Formula, Space group, Case, lab value, Method, Mean atomic volume [Å3/atom]
GaSnBi, I4mm, "(100) biaxial strain, ε = -0.5%", -, PET-OMAD-S (machine-learned potential), 24.9
ZnCN2, R-3m, -1% axial strain in the [1-100] direction, "unstrained ZnCN2 (I-42d): volume = 13.16 Å³/atom (293 K, diffraction)", vdW-DF2, 11.7